Calculated properties

| Formula | Space group | Case | Functional | Mean atomic volume [A^3/atom] | experiment |
|---|---|---|---|---|---|
| cubic Pb2Sb2O7 | - | - | DFT (r2SCAN) | 14.0 | volume = 12.78 Å³/atom (diffraction) |
| Cs3Br2 | No. 166 | - | vdW-DF3-opt2 | 58.2 | - |
| RaBaO2 | No. 164 | - | DFT (r2SCAN) | 22.4 | - |
| rock-salt LuS | No. 225 | - | DFT (PBE) | 19.5 | volume = 19.21 Å³/atom (diffraction) |
| ScInP2S6 | No. 4 | - | HSE06+D3 | 20.8 | - |
| epsilon-Bi2O3 | - | - | DFT (r2SCAN) | 18.2 | volume = 17.62 Å³/atom (293 K, diffraction) |
| U2Co2Ga10H | Cm | no spin | DFT (r2SCAN) | 15.8 | - |
| Ir2AgZn2B2 | No. 139 | - | DFT (r2SCAN) | 12.4 | - |
| AcNiGaGe2 | No. 107 | - | DFT (r2SCAN) | 19.7 | - |
| calcite-type AlBO3 | No. 167 | - | DFT (r2SCAN) | 7.9 | volume = 7.91 Å³/atom (diffraction) |
| TlYO2Br2 | No. 59 | - | r²SCAN+rVV10 | 23.4 | - |
| ZnAlF5 | No. 15 | - | DFT (r2SCAN) | 11.3 | - |
| NaCaScBr6 | Fdd2 | - | r²SCAN+rVV10 | 30.8 | - |
| ordered LiSr0.5Ca0.5N | No. 11 | - | DFT (r2SCAN) | 15.3 | - |
| BaPb3 | No. 221 | - | r²SCAN+rVV10 | 32.5 | - |
| TcO3F | No. 4 | - | r²SCAN+rVV10 | 14.1 | TcO3F (P21/c): volume = 13.40 Å³/atom (158 K, diffraction) |
| MgIr5In2B2 | No. 127 | - | DFT (r2SCAN) | 13.8 | - |
| Sb2O3(OH) | No. 1 | - | DFT (r2SCAN) | 13.8 | - |
| ScNiB4 | No. 65 | - | DFT (r2SCAN) | 8.7 | ScNiB4 (Pbam): volume = 8.84 Å³/atom (diffraction) |
| ordered Zr0.5Ti0.5C | No. 166 | - | DFT (r2SCAN) | 11.6 | - |
| Nd2BeTiO6 | No. 12 | - | DFT (r2SCAN) | 10.7 | - |
| KSbF6 | R-3 | - | DFT (r2SCAN) | 14.9 | - |
| TiO(SO4) | No. 15 | - | r²SCAN+rVV10 | 12.2 | TiO(SO4) (Pnma): volume = 12.95 Å³/atom (298 K, diffraction) |
| LuYO2Br2 | No. 51 | - | DFT (r2SCAN) | 20.7 | - |
| Cs2SiF6 | No. 225 | - | DFT (r2SCAN) | 19.5 | volume = 19.52 Å³/atom (diffraction) |
| LaNi3Zn2 | P6/mmm | - | DFT (PBEsol) | 14.9 | - |
| La2Ru | No. 140 | - | DFT (PBE) | 27.9 | - |
| Ba2Rh | No. 63 | - | DFT (PBE) | 40.9 | - |
| Hf2SiAs3 | No. 115 | - | DFT (PBEsol) | 17.6 | - |
| cubic double perovskite Sr2AlNbO6 | - | - | DFT (r2SCAN) | 11.8 | - |
| SrIr2 | No. 227 | non-spin-polarized | DFT (r2SCAN) | 19.0 | - |
| BaAcTl2 | Fm-3m | - | r²SCAN+rVV10 | 35.9 | - |